| Compound | Space group | System | Method | Remark | Result | expt. |
|---|---|---|---|---|---|---|
| rhombohedral scandium indium bismuth oxide (ScInBi2O6) | R3 | - | GGA-PBE | - | atomic volume 14.6 Å^3/atom | - |
| monoclinic manganese nickel zinc germanide (Mn2Ni4ZnGe) | C2/m | +2.4% uniaxial strain along [001], other dimensions held | MACE-MPA-0 (machine-learned potential) | - | strain-induced change in total energy 4.518 meV atom⁻¹; tension-positive uniaxial stress 4.883 GPa | - |
| tetragonal hafnium nickel silicide (HfNi2Si2) | I4/mmm | -1.2% biaxial strain in the (001) plane | GGA-PBE | - | a 3.708 angstrom; unit-cell parameter c 9.811 angstrom; ρ 8.668 g/cm3; nearest-neighbor distance averaged over all atoms 2.384 angstrom; shortest Si–neighbor distance in the first coordination shell 2.264 angstrom; maximum first-shell bond length around silicon 2.305 angstrom | - |
| RuCoAl2 | P4/mmm | - | GGA-PBEsol | - | ΔEf -0.62 eV atom⁻¹ | - |
| PbSbAsO6 | P312 | -1% biaxial strain in the (0001) plane | WC | - | atomic volume 13.9 Å^3/atom | - |
| CuSnO2 | P4mm | +1% biaxial strain in the (001) plane | rev-vdW-DF2 | - | a 3.866 angstrom; unit-cell parameter c 4.261 angstrom; ρ 5.587 g/cm3; nearest-neighbor distance averaged over all atoms 2.038 angstrom; shortest Cu–neighbor distance in the first coordination shell 1.962 angstrom; maximum first-shell bond length around copper 1.962 angstrom | - |
| monoclinic barium selenite | P21/m | - | GGA-PBE | - | theoretical VBM–CBM gap 3.82 eV | - |
| hexagonal Au-Cu-Sn compound Au3Cu3Sn2 | P-6m2 | - | MACE-MPA-0 (machine-learned potential) | - | lowest optical phonon frequency at Γ (imaginary shown as negative) 28.53 cm-1 | - |
| rhombohedral SnSiGe2 | R3m | - | LDA | - | atomic volume 23.8 Å^3/atom | - |
| cubic tin silicide (Sn5Si3) | P-43m | - | GFN1-xTB (tight binding) | without LO-TO splitting | top zone-centre optical mode 356 cm-1 | - |
| monoclinic titanium tantalum silicide (Ti3TaSi8) | Cm | +3.6% uniaxial strain along [010] | r²SCAN+SOC | - | mean density of states in a window of roughly ±0.4 eV centred on EF 0.304 states/eV per atom | - |
| B2 AuZn | - | - | GGA-PBE | - | nearest-neighbor distance averaged over all atoms 2.762 angstrom; a 3.189 angstrom; average distance from the Zn site to its 8 nearest neighbors 2.762 angstrom | a = 3.15 Å (β' cP2) |
| orthorhombic cadmium zinc oxide (CdZnO2) | Pmmm | - | LDA | - | ΔEf -1.05 eV atom⁻¹ | - |
| La2RuAlO6 | P4/mmm | - | r²SCAN | doubtful: it includes the strain energy of another functional's geometry | ΔEf -2.91 eV atom⁻¹ | - |
| hexagonal MoSSe | P-6m2 | at 1 GPa | GFN1-xTB (tight binding) | doubtful: it relaxed to a cell whose proportions differ from the given one's by over 8%; without LO-TO splitting | top zone-centre optical mode 393 cm-1 | MoSSe (Janus 2H-type monolayer, P3m1): highest zone-centre phonon 441 cm⁻¹ (monolayer, 298 K, Raman) |
| trigonal SiSn | P3m1 | - | BLYP | - | atomic volume 29.7 Å^3/atom | - |
| cubic SiGe7 | P-43m | - | GW (G0W0 from PBE) | - | theoretical VBM–CBM gap 0.76 eV | - |
| Sc2YAlO6 | R3 | - | MACE-MPA-0 (machine-learned potential) | - | modulus of rigidity (Hill average) 77.30 GPa; Young's modulus (Voigt–Reuss–Hill average) 201.2 GPa; c11 299.2 GPa; c12 140.1 GPa; c13 101.6 GPa; c33 247.8 GPa | - |
| orthorhombic scandium tantalum indium arsenide (ScTaIn2As2) | F222 | - | PW91 | - | atomic volume 20.0 Å^3/atom | - |
| rhombohedral lead mercury telluride (PbHgTe2) | R-3m | - | GGA-PBEsol | - | mean density of states in a window of roughly ±0.2 eV centred on EF 0.350 states/eV per atom; mean Fermi speed 6.989 10⁵ m/s | - |
| rhombohedral cadmium manganese titanium oxide (CdMnTi2O6) | R3 | - | PBE+rVV10L+U | - | theoretical VBM–CBM gap 2.65 eV | - |
| hexagonal lutetium gold germanide (LuAuGe) | P63mc | -0.75% uniaxial strain along [11-20] | AM05 | - | atomic volume 19.5 Å^3/atom | unstrained LuAuGe (P63mc): volume 19.68 Å³/atom (diffraction) |
| monoclinic Ge5SnSiC5 | Pm | +0.5% uniaxial strain along [010] | GGA-PBEsol | - | theoretical VBM–CBM gap 0.00 eV | - |
| titanium tin tantalum sulfide (TiSnTaS6) | - | sheet | SCAN | doubtful: it includes the strain energy of another functional's geometry | ΔEf -1.00 eV atom⁻¹ | - |
| trigonal magnesium manganese sulfide (MgMn3S4) | P-3m1 | at 1.5 GPa | GGA-PBE | - | magnetization M 0.62 μB per atom | - |
| orthorhombic tin zinc telluride (SnZnTe2) | Pmn21 | - | GGA-PBE | - | me* 0.14 m_e | - |
| tetragonal lead magnesium oxide (Pb3MgO4) | P4/mmm | - | r²SCAN+rVV10 | - | lowest optical phonon frequency at Γ (imaginary shown as negative) -380.7 cm-1 | - |
| cubic Ti-Mo compound Ti3Mo | Fm-3m | - | GGA-PBE | - | theoretical VBM–CBM gap 0.00 eV | - |
| 6H-zinc selenide | - | started as P63mc | vdW-DF2 | - | energy difference ΔE with respect to the wurtzite phase 0.04 meV atom⁻¹ | - |
| monoclinic zirconium titanium oxide (ZrTi2O6) | C2 | - | GGA-PBEsol | - | theoretical VBM–CBM gap 3.74 eV | - |
| spinel MgRh2O4 | - | -1% biaxial strain in the (111) plane | GGA-PBEsol | - | reciprocal of the direction-averaged inverse hole effective mass 2.971 m_e; strain-induced change in total energy 1.908 meV atom⁻¹; average in-plane stress (tensile positive) -2.555 GPa | - |
| trigonal SnSi7C8 | P3m1 | +1.6% biaxial strain in the (0001) plane, other dimensions held | PET-OMAD-S (machine-learned potential) | - | strain-induced change in total energy 9.070 meV atom⁻¹; average in-plane stress (tensile positive) 7.944 GPa | - |